Q: What does DD-r2SCANH with spin-orbit coupling give for CsTe2O6 (R-3m)?
A: The computed band-gap energy is 1.8 eV.
In experiments on it, the band gap is 1.36 eV (powder, diffuse reflectance).

Task: estimate the G0W0 with spin-orbit coupling result for PTeO4F (Ima2).
Answer: computed band-gap energy 6.3 eV

Q: What does rev-vdW-DF2 give for ThPoTe3 (P4/nmm)?
A: The computed band-gap energy is 0.0 eV.

Task: estimate the DFT (r2SCAN) result for AuAgRa (I41md).
Answer: computed band-gap energy 0.0 eV

Task: estimate the hybrid DFT (HSE06) result for Li2NaBr3 (Cc).
Answer: computed band-gap energy 5.5 eV

Q: What does hybrid DFT (HSE06) give for CuSbS2 (Cmc21)?
A: The computed band-gap energy is 1.0 eV.
In the lab, CuSbS2 (phase not stated) shows a band gap of 1.55 eV (300 K, indirect, optical absorption).

Task: estimate the DFT (r2SCAN) result for Al3ScB8 (P6/mmm).
Answer: computed band-gap energy 0.0 eV

Task: estimate the hybrid DFT (HSE06) result for AlInSiS4 (I222).
Answer: computed band-gap energy 3.3 eV

Task: estimate the hybrid DFT (HSE06) result for AuBTe2 (Ibam).
Answer: computed band-gap energy 0.0 eV

Q: What does hybrid DFT (HSE06) give for WV4O13 (Pm)?
A: The computed band-gap energy is 2.7 eV.

Task: estimate the hybrid DFT (HSE06) result for BeAg3TeI3 (R3m).
Answer: computed band-gap energy 2.5 eV

Task: estimate the DFT (r2SCAN) result for CuNb12Ti2 (I4/mmm).
Answer: computed band-gap energy 0.0 eV

Task: estimate the DFT (PBE) result for InTe (Fm-3m).
Answer: computed band-gap energy 0.0 eV
As measured, InTe (tetragonal TlSe-type, I4/mcm) has a band gap of 0.4 eV (77 K, scanning tunnelling spectroscopy).

Q: What does DFT (PBE) give for Nb2CaAs2P (P-3m1)?
A: The computed band-gap energy is 0.0 eV.

Q: What does hybrid DFT (HSE06) give for SnPb2Cl6 (P-62m)?
A: The computed band-gap energy is 3.0 eV.

Q: What does DFT (r2SCAN) give for Na2K5Se (P-3m1)?
A: The computed band-gap energy is 0.0 eV.